DFT results

- Np<sub>3</sub>La<sub>2</sub>O<sub>8</sub>Se in P-3m1, no. 164: r2SCAN+U V/N 16 A^3/atom
- Ni<sub>6</sub>La<sub>6</sub>P<sub>16</sub>S in Cm, no. 8: DFT (r2SCAN) V/N 18 A^3/atom
- WSi<sub>2</sub>O<sub>6</sub> in I-42m, no. 121: r2SCAN+U V/N 22 A^3/atom
- gold tantalum oxide (AuTaO<sub>3</sub>) in P2/m, no. 10: r2SCAN+rVV10 V/N 14 A^3/atom
- Y2GeTe7 in Cmm2: vdW-DF-cx V/N 29 A^3/atom
- Ga7N6 in P3m1: DFT (r2SCAN) V/N 12 A^3/atom
- Ti6O11 in P1: r2SCAN+U V/N 11 A^3/atom [experimental value: Ti6O11 (P-1): volume = 10.52 Å³/atom (diffraction)]
- Ta-Nb-Mo compound TaNbMo<sub>2</sub> in Fm-3m, no. 225: DFT (r2SCAN) V/N 17 A^3/atom
- LiCuAl7O14H5 in R3m: DFT (r2SCAN) V/N 8 A^3/atom
- Lu5YN6 in C2/m: DFT (r2SCAN) V/N 14 A^3/atom
- platinum hafnium sulfide (Pt<sub>4</sub>Hf<sub>3</sub>S<sub>14</sub>) in R-3, no. 148: r2SCAN+rVV10 V/N 21 A^3/atom
- LaZn2NbN4 in I-42m: DFT (r2SCAN) V/N 14 A^3/atom
- potassium copper oxide (K<sub>5</sub>Cu<sub>3</sub>O<sub>4</sub>) in P2<sub>1</sub>, no. 4: r2SCAN+U V/N 20 A^3/atom
- AlB2-type hafnium diboride: DFT (r2SCAN) V/N 10 A^3/atom [experimental value: volume = 9.90 Å³/atom (diffraction)]
- mercury gallium telluride (HgGa<sub>2</sub>Te<sub>2</sub>) in P-6m2, no. 187: r2SCAN+rVV10 V/N 31 A^3/atom
- lutetium indium sulfide (LuInS<sub>2</sub>) in R-3m, no. 166: r2SCAN+rVV10 V/N 24 A^3/atom
- Sn<sub>2</sub>SbTe<sub>2</sub> in Pmn2<sub>1</sub>, no. 31: r2SCAN+rVV10 V/N 32 A^3/atom
- niobium lead telluride (Nb<sub>4</sub>Pb<sub>3</sub>Te) in P4/nmm, no. 129: r2SCAN+rVV10 V/N 24 A^3/atom
- ZnSb<sub>3</sub>O<sub>8</sub> in P-42<sub>1</sub>m, no. 113: DFT (r2SCAN) V/N 12 A^3/atom
- Li-Pd-Al compound LiPd<sub>2</sub>Al<sub>4</sub> in R-3m, no. 166: DFT (r2SCAN) V/N 15 A^3/atom
- Nb<sub>3</sub>B<sub>2</sub>C<sub>2</sub> in R-3m, no. 166: rev-vdW-DF2 V/N 10 A^3/atom
- aluminum tin telluride (Al<sub>2</sub>SnTe) in I-42d, no. 122: DFT (r2SCAN) V/N 30 A^3/atom
- lithium manganese boride (LiMn<sub>2</sub>B<sub>7</sub>) in Pm, no. 6: DFT (r2SCAN) V/N 8 A^3/atom
- Sc<sub>3</sub>B<sub>4</sub>O in P6<sub>3</sub>/mmc, no. 194: DFT (r2SCAN) V/N 10 A^3/atom
- YZnPO in P4/nmm: hybrid DFT (HSE06) V/N 16 A^3/atom
- Mg<sub>2</sub>Si<sub>5</sub>As<sub>8</sub> in P-4, no. 81: DFT (r2SCAN) V/N 23 A^3/atom
- NbZrO<sub>3</sub>N in P-1, no. 2: DFT (r2SCAN) V/N 11 A^3/atom
- Na-Bi compound NaBi<sub>3</sub> in Pmmm, no. 47: DFT (r2SCAN) V/N 32 A^3/atom
- lithium copper sulfide (Li<sub>3</sub>CuS<sub>8</sub>) in P2<sub>1</sub>2<sub>1</sub>2, no. 18: DFT (r2SCAN) V/N 17 A^3/atom
- calcium nickel cobalt oxide (CaNiCo<sub>2</sub>O<sub>6</sub>) in Cm, no. 8: DFT (r2SCAN) V/N 11 A^3/atom
- MoSc<sub>2</sub>As<sub>2</sub>S<sub>2</sub> in R3m, no. 160: DFT (r2SCAN) V/N 21 A^3/atom
- nitrosonium hexafluorophosphate in P1, no. 1: HSE06+D3 V/N 12 A^3/atom